We ran PW91 on rhombohedral BaNi2N2O8 (space group R-3, #148) and found that its magnetic moment per atom is 0.00 μ_B/atom.
When trigonal Be2YNbSi2 (space group P-3m1, #164) (+1% isotropic strain within the (0001) plane) is calculated with r2SCAN, the electronic density of states near the Fermi level (within about 0.2 eV) is 0.194 states/eV per atom.
We ran rev-vdW-DF2 on rhombohedral GeBiSbS4 (space group R3m, #160) and found that its cell volume per atom is 23.9 Å³/atom.
When InGa2AlO6 (space group R3) (-4.5% uniaxial strain along [1-100], other dimensions held) is calculated with HSE06@PBE, the calculated electronic band gap is 4.34 eV.
We ran rev-vdW-DF2 on rhombohedral PbSi4C3Ge2 (space group R3m, #160) and found that its electronic density of states near the Fermi level (within about 0.2 eV) is 0.224 states/eV per atom.
When trigonal Co2NBr (space group P3m1, #156) is calculated with PBE (remark: doubtful), the calculated electronic band gap is 0.00 eV.
We ran PBEsol on orthorhombic YSc2In2N5 (space group Imm2, #44) (remark: doubtful) and found that its mean high-frequency relative permittivity is 9.508 and its static refractive index n(0) averaged over directions is 3.083.
We ran PBE on orthorhombic ordered Hf0.25Zr0.75O2 (space group Immm, #71) and found that its a is 6.515 Å, its lattice constant b is 6.920 Å, its lattice constant c is 6.928 Å, its density is 6.168 g/cm3 and its avg. NN distance r_NN is 2.109 Å.
We ran PBE on tetragonal TiCo2PdSi8 (space group P4/mmm, #123) and found that its calculated electronic band gap is 0.00 eV.
We ran EAM (force field) on Fe3Co10Pt (space group P3m1) (+2% biaxial strain in the (0001) plane) and found that its cell volume per atom is 11.7 Å³/atom.
When orthorhombic ordered Ta0.5Nb0.5As0.5P0.5 (space group Imm2, #44) (at 7.5 GPa) is calculated with PBE, the a is 3.352 Å, the lattice constant b is 3.384 Å, the lattice constant c is 11.41 Å, the density is 9.744 g/cm3 and the avg. NN distance r_NN is 2.534 Å.
When cubic NaLaSn2O6 (space group Fm-3m, #225) (at 2.5 GPa) is calculated with mBJ (remark: doubtful), the harmonic mean of the directional hole effective masses is 1.427 mₑ.
When rhombohedral Li2TaSbO6 (space group R3, #146) (+1% isotropic strain within the (0001) plane) is calculated with PBE, the calculated direct gap E_g,dir is 3.688 eV.
When hexagonal NbW3Se8 (space group P-6m2, #187) (+1% isotropic strain within the (0001) plane) is calculated with LAK, the electronic density of states near the Fermi level (within about 0.4 eV) is 0.217 states/eV per atom.
We ran SevenNet-0 (machine-learned potential) on cubic double perovskite Ba2CaMoO6 (remark: without LO-TO splitting) and found that its highest Γ-point phonon frequency is 776 cm-1. In experiments on Ba2CaMoO6 (Fm-3m), the highest zone-centre phonon is 802 cm⁻¹ (powder, Raman).
When wurtzite mercury(II) telluride (in the unit cell of CdTe) is calculated with MACE-MPA-0 (machine-learned potential), the G_VRH is 12.94 GPa, the VRH-averaged elastic modulus E is 34.62 GPa, the c11 is 56.40 GPa, the c12 is 31.23 GPa, the c13 is 22.51 GPa and the c33 is 55.99 GPa. When unstrained HgTe (F-43m) is measured, the shear modulus is 14.7 GPa and the Young's modulus is 39.4 GPa (290 K, Hill average from single-crystal stiffnesses).
We ran PW91 on tetragonal RhNiAl2 (space group P4/mmm, #123) and found that its electronic density of states near the Fermi level (within about 0.2 eV) is 0.439 states/eV per atom, its average electron speed at the Fermi level is 4.497 10⁵ m/s, its G_VRH is 80.40 GPa, its VRH-averaged elastic modulus E is 209.8 GPa, its c11 is 250.3 GPa and its c12 is 136.6 GPa.
When Mo4S5Se3 (space group Cm) (-3.6% biaxial strain in the (100) plane) is calculated with mBJ, the harmonic mean of the directional hole effective masses is 1.091 mₑ.
We ran Tersoff (force field) on hexagonal SiO2 (silicon(IV) oxide) (space group P6322, #182) (at 4 GPa) and found that its cell volume per atom is 15.8 Å³/atom. When SiO2 (P3121) at ambient pressure is measured, the volume is 12.58 Å³/atom (diffraction).
When cubic KBr (potassium bromide) (space group Fm-3m, #225) (in the unit cell of KI) is calculated with LDA, the bulk modulus B is 6 GPa. In the lab, unstrained KBr (Fm-3m) shows a bulk modulus of 14.64 GPa (295 K, isothermal).
When monoclinic ordered Hf0.5Zr0.5I4 (space group P2, #3) is calculated with PBE+D3(BJ), the cell volume per atom is 39.8 Å³/atom.
When rhombohedral ordered NaTa0.5Nb0.5O3 (space group R-3, #148) is calculated with PBE (remark: doubtful), the harmonic mean of the directional hole effective masses is 3.567 mₑ.
When orthorhombic ordered NiSi0.25Ge0.75 (space group Pmn21, #31) (under uniaxial strain of -3% in the [001] direction) is calculated with LDA, the cell volume per atom is 12.2 Å³/atom.
We ran LDA on Bi2Te3-type indium sesquitelluride (-1.2% isotropic strain within the (0001) plane) and found that its electronic density of states near the Fermi level (within about 0.2 eV) is 0.308 states/eV per atom.
When orthorhombic Ru2NiAl3 (space group Pmmm, #47) is calculated with r2SCAN+rVV10, the electronic density of states near the Fermi level (within about 0.4 eV) is 0.316 states/eV per atom.
When cubic K2CuAsCl6 (space group Fm-3m, #225) is calculated with rSCAN, the average electron effective mass is 0.35 mₑ.
When Ti2TaMoSi4 (space group Pmm2) (+1.5% biaxial strain in the (001) plane, other dimensions held) is calculated with WC, the electronic density of states near the Fermi level (within about 0.2 eV) is 0.487 states/eV per atom.
When rhombohedral BaCdF4 (space group R-3m, #166) is calculated with LDA (remark: doubtful), the harmonic mean of the directional hole effective masses is 5.073 mₑ.
When orthorhombic VOCl (vanadium oxymonochloride) (space group Pmmn, #59) (+2.25% isotropic strain within the (001) plane) is calculated with rev-vdW-DF2, the cell volume per atom is 16.4 Å³/atom. As measured, unstrained VOCl (Pmmn) has a volume of 16.44 Å³/atom (diffraction).
When fluorite-type Al2Cu (I4/mmm starting geometry) is calculated with PBEsol, the cell volume per atom is 15.7 Å³/atom. Experimentally, Al2Cu (I4/mcm) has a volume of 14.96 Å³/atom (diffraction).
We ran RPBE on rhombohedral ordered Cs0.5Na0.5Cl (space group R-3m, #166) and found that its average electron effective mass is 0.44 mₑ.
We ran PBEsol on trigonal Ta2CN (space group P3m1, #156) and found that its density is 12.15 g/cm3, its avg. NN distance r_NN is 2.027 Å, its a is 3.231 Å and its average nearest-neighbor distance at the 4-coordinate Ta site is 2.062 Å.